First-principles data

Ta2Mn3Ge (R-3m) / HSE (remark: doubtful: the cell isn't fully relaxed) / near-Fermi-level density of states (DOS, window half-width ≈ 0.4 eV) 0.605 states/eV per atom / degree of spin polarisation around E$_F$ 28.26 % / highest spin magnetic moment among all atomic sites 3.542 μB
Nb$_{13}$Au$_3$ (Pmmm) / GGA-PBEsol / a 5.190 Å / cell length b 5.192 Å / c lattice constant 10.37 Å
SrTl$_2$SnCl$_6$ (R3), substitutional Cd on the Tl site (site 2 of 2), 1 of 8 replaced / HSE / theoretical widest gap in the density of states around E$_F$ 2.145 eV / theoretical energy separation between the highest filled and lowest empty states 1.241 eV / total magnetization of the cell 1 μB / highest spin magnetic moment among all atomic sites 0.465 μB
K2TiO3 (Cmcm), Hf substituting for Ti, 1 in 6 / r²SCAN (remark: doubtful: two programs disagree under PBEsol) / energy of substitution -0.24 eV
Zr5TaGe4 (P4/m) / DFT-LDA / near-Fermi-level density of states (DOS, window half-width ≈ 0.4 eV) 0.649 states/eV per atom
Hg$_2$Zn$_2$SeTe$_3$ (P$\bar{4}$m2), substitutional vanadium on the Zn site, 1 of 8 replaced / r²SCAN / a 4.423 Å / c lattice constant 12.43 Å / average bond length at the dopant site (4 nearest neighbors) 2.643 Å / relative change in volume per atom 0.432 %
Rb2AuCuTe2, (100) film, about 8 Å thick (on the ordered crystal's own axes), with Cs for the outermost Rb / HSE (remark: doubtful) / absorptance of the freestanding film at 589 nm 1.322 %
MgLaPt (100) surface (P4/nmm), t$_{film}$ = 4.2 Å / GGA-PBEsol / vacuum work function 2.47 eV
W$_5$Mo$_4$ (110) surface (I4/mmm), t$_{film}$ = 13.3 Å / HSEsol / near-Fermi-level density of states (DOS, window half-width ≈ 0.2 eV) 0.492 states/eV per atom
BaSbP$_2$ (C2/m) / WC (remark: doubtful: it includes the strain energy of another functional's geometry) / formation energy -0.60 eV atom⁻¹
Cu$_2$HgI$_4$ (cuprous mercuric iodide) (P$\bar{4}$2m) / r²SCAN+D4 / theoretical widest gap in the density of states around E$_F$ 0.939 eV / theoretical energy separation between the highest filled and lowest empty states 0.588 eV; vs observed: Cu2HgI4 (I-42m): band gap 1.96 eV (film, optical measurement)
NpH2 (Fm-3m) / GGA-PBEsol (remark: not the ground state) / near-Fermi-level density of states (DOS, window half-width ≈ 0.4 eV) 1.502 states/eV per atom / degree of spin polarisation around E$_F$ 76.78 % / highest spin magnetic moment among all atomic sites 2.932 μB
Rb$_2$Na$_3$Br$_5$ (010) surface (C2/m), t$_{film}$ = 4.5 Å / HSE / electron affinity 1.43 eV
Pt3Sn2SeS9 (Cm) / HSE06+D3(BJ) / theoretical smallest direct gap 1.880 eV
GaAl$_3$N$_2$P$_2$ (P3m1) / r²SCAN / theoretical bandgap energy 0.00 eV
inverse Heusler Fe$_2$CoGe, substitutional Ti on the Ge site, 1 of 8 replaced / PBEsol+DMFT / highest long-lived on-site d-electron moment in the paramagnetic (PM) phase 2.579 μB / largest instantaneous d-electron local moment 2.772 μB
Zr$_2$Ti$_3$N$_5$ (010) surface (Immm), t$_{film}$ = 8.8 Å / HSE / vacuum work function 2.29 eV
Sc$_4$AuSe$_3$ (P2/c), neutral H in an interstitial position, 32-atom simulation cell / HSE / near-Fermi-level density of states (DOS, window half-width ≈ 0.4 eV) 0.389 states/eV per atom
5H-CaAlSi, substitutional Zr on the Ca site (site 3 of 3), 1 of 15 replaced / DFT-LDA / near-Fermi-level density of states (DOS, window half-width ≈ 0.4 eV) 0.341 states/eV per atom
Ba$_2$SeTe (Pmmn), substitutional S on the Se site, 1 of 8 replaced / GGA-PBEsol / energy of substitution -0.06 eV
Ta$_2$MoRh$_9$ (P4/mmm) / r²SCAN / a 3.851 Å / c lattice constant 11.57 Å
NbNi$_4$P$_2$ (001) surface (P4$_2$/mnm), t$_{film}$ = 3.5 Å / SOGGA (remark: doubtful: it includes the strain energy of another functional's geometry) / γ$_{surf}$ 2.43 J/m²
TlAsS$_2$ (P$\bar{1}$), nanosheet, 1 layer thick / DFT-LDA / hole effective mass (harmonic mean over directions) 3.719 m0
Mg3Y2Au4, (10-10) film, about 8 Å thick (on the ordered crystal's own axes) / rev-vdW-DF2 / vacuum work function 3.53 eV
In$_2$BiO$_5$ (110) surface (C2/c), t$_{film}$ = 10.0 Å / BEEF-vdW (remark: doubtful: it includes the strain energy of another functional's geometry) / γ$_{surf}$ 1.15 J/m²
Mg3Zr2Ga3 (Pmmm), Li substituting for Mg (site 1 of 3), 1 in 12 / r²SCAN / near-Fermi-level density of states (DOS, window half-width ≈ 0.4 eV) 0.327 states/eV per atom
CoNi$_2$CuAl$_4$ (P4mm), neutral missing Ni atom (site 1 of 2), 32-atom host supercell, chemical potentials taken from the elemental phases / GGA-PBEsol / formation enthalpy 1.26 eV
RbGa2F7 (Cmmm) / GGA-PBEsol / theoretical bandgap energy 3.84 eV
CuCo$_2$As$_2$O$_8$ (P$\bar{1}$), substitutional Ge on the As site, 1 of 8 replaced / HSE (remark: doubtful: it includes the strain energy of another functional's geometry) / energy of substitution 0.59 eV
Sc2HfRh9 (P4/mmm) / HSE / near-Fermi-level density of states (DOS, window half-width ≈ 0.4 eV) 0.589 states/eV per atom
NbV$_2$Mo (110) surface (P4/mmm), t$_{film}$ = 8.7 Å / HSE12 (remark: doubtful: it includes the strain energy of another functional's geometry) / γ$_{surf}$ 2.62 J/m²
Cd$_3$HgS$_3$Se (Cm) / Stillinger-Weber (force field) / mean atomic volume 25.6 Å³ per atom